Computed values

Formula, Space group, Case, Functional, Remark, Result, measured
Heusler Cu2InSc, "Fm-3m, no. 225", -, CHGNet 0.3.0 (machine-learned potential), -, volume 16.3 Å³/atom, volume = 16.09 Å³/atom (diffraction)
Ge3O4, P21/c, -, DFT-HSE06, -, computed smallest direct gap 3.827 eV, -
F4FeLi, "Cmmm, no. 65", +1.6% uniaxial strain parallel to [100], DFT-HSE06, -, magnetic moment 0.00 μB/atom, -
Cl4Fr2Ge, "I4/mmm, no. 139", -, DFT-r2SCAN, doubtful: two programs disagree under PBEsol, mean electronic relative permittivity 3.825; long-wavelength refractive index (mean over directions) 1.956, -
Co2Cu5Ni, "P2/m, no. 10", -, DFT-HSE06, doubtful: the cell isn't fully relaxed, formation energy 0.00 eV/atom, -
spinel CdIn2O4, "Fd-3m, no. 227", -1% uniaxial strain parallel to [001], DFT-PBEsol, without LO-TO splitting, highest zone-center phonon 583 cm-1, -
Cd5SSeTe3, R3m, -0.8% uniaxial strain along [0001], DFT-r2SCAN, -, volume 31.8 Å³/atom, -
Ag2AuF6Na3, "C2/m, no. 12", "+1.6% biaxial strain in (001), no Poisson relaxation", DFT (LDA), -, computed smallest direct gap 1.931 eV, -
Ba2O4Sn, "Pbam, no. 55", -, PET-OMat-S (machine-learned potential), -, shear modulus (Hill average) 36.42 GPa; Young's modulus (Hill average) 96.08 GPa; Poisson's ratio (Hill average) 0.319; longitudinal speed of sound in a polycrystal 4.714 km/s; transverse speed of sound in a polycrystal 2.430 km/s; elastic Debye temperature 311.5 K, -
TaHfRu6, P4/mmm, -, DFT-HSE06, -, formation energy -0.23 eV/atom, -
GaAl3As2Sb2, P3m1, -, DFT-HSE06, -, computed smallest direct gap 0.405 eV, -
SiGe3, R3m, +3% biaxial strain in the (0001) plane, Tersoff (force field), -, lowest optical phonon at the zone centre (negative if imaginary) 75.57 cm⁻¹, -
H4KMgRb, "I4mm, no. 107", -, DFT-PBEsol, -, static dielectric constant 7.7, -
GaPdY2, "Amm2, no. 38", -, DFT-r2SCAN, -, electron-phonon coupling constant λ 0.659; electrons' mean free path at 300 K 2.523 nm, -
CoGe4Hf2TiV4, "Amm2, no. 38", -, DFT-r2SCAN, -, density of states within about 0.4 eV of the Fermi level 0.678 states/eV per atom, -
BAs, Fm-3m, -, r²SCAN+SOC, doubtful: it includes the strain energy of another functional's geometry, formation energy 0.93 eV/atom, -
AlNbTiW, "P4mm, no. 99", -, revTPSS, -, formation energy -0.23 eV/atom, -
InPtRu2, "I4/mmm, no. 139", -, DFT-r2SCAN, -, resistivity from phonons at 300 K (in the basal plane) 24.90 μΩ cm; resistivity from phonons at 300 K (along c) 33.90 μΩ cm; electron-phonon coupling constant λ 0.539; electrons' mean free path at 300 K 3.912 nm, -
F6KLiPt, "P312, no. 149", -, DFT-HSE06, -, computed smallest direct gap 5.029 eV, -
K2NaLiSSe, Pmm2, +0.5% biaxial strain in the (100) plane, vdW-DF-C09, -, "energy relative to the unstrained cell 0.217 meV/atom; mean in-plane stress, positive in tension 0.277 GPa", -
FrTlI2, R-3m, -, optB86b-vdW, -, volume 50.0 Å³/atom, -
ordered Hg0.8Zn0.2S, "I-4m2, no. 119", +1% uniaxial strain parallel to [100], DFT-HSE06, -, computed band gap 0.75 eV, -
MoNb2Pt, "Immm, no. 71", -, DFT-PBEsol, -, lattice constant a 4.517 Å; lattice constant b 4.519 Å; lattice constant c 6.410 Å; density 12.10 g/cm³; mean distance to the nearest neighbour 2.769 Å; mean distance from Mo to its 8 nearest neighbours 2.770 Å, -
Se5Tl2, "I4/m, no. 87", -, DFT-PBEsol, doubtful, mean electronic relative permittivity 15.48; long-wavelength refractive index (mean over directions) 3.935, -
ordered In0.5Ga1.5Se2Te, "Cm, no. 8", -, DFT-r2SCAN, -, volume 29.0 Å³/atom, -
Cd4PbS4Se, "R3m, no. 160", -, PET-OMat-S (machine-learned potential), without LO-TO splitting, highest zone-center phonon 281 cm-1, -
ordered Mg0.5Zn0.5PbAs2, "I-4, no. 82", +2.4% uniaxial strain parallel to [100], r²SCAN+rVV10, -, computed band gap 0.00 eV, -
AgBPt2, "R3m, no. 160", -, DFT-HSE06, -, density of states within about 0.2 eV of the Fermi level 0.192 states/eV per atom; mean Fermi velocity 8.196 10⁵ m/s, -
KRhO2, R-3m, -, DFT-r2SCAN, -, computed smallest direct gap 2.051 eV, -
TaW3Mo4, Pmmm, -, DFT-r2SCAN, -, resistivity at 300 K 4.7 μΩ cm, -
Al4BAs5, R3m, -, DFT (LDA), -, electron effective mass 0.12 m_e, -
Fe2Pd5Pt, I4/mmm, -, SevenNet-l3i5 (machine-learned potential), -, transverse speed of sound in a polycrystal 2.529 km/s; elastic Debye temperature 343.6 K, -